| Crystal | Space group | Method | Average volume per atom [Å³/atom] | experimental value |
|---|---|---|---|---|
| Cs2MnS2 | Ibam | r2SCAN | 32.9 | volume = 33.54 Å³/atom (diffraction) |
| ScWO4 | P2/c | r²SCAN+U | 11.4 | - |
| Te2Se | P63mc | r²SCAN+rVV10 | 30.5 | - |
| Fe6Si2B | P-62m | r2SCAN | 10.7 | - |